Computed values

In experiments on TiGdGe (I4/mmm), the volume is 21.33 Å³/atom (diffraction). According to r2SCAN meta-GGA, CeScSi-type TiGdGe has an average volume per atom of 21.5 Å^3/atom. According to r2SCAN meta-GGA, orthorhombic lithium orthotitanate (Li4TiO4) (Fmm2, No. 42) has an average volume per atom of 10.1 Å^3/atom.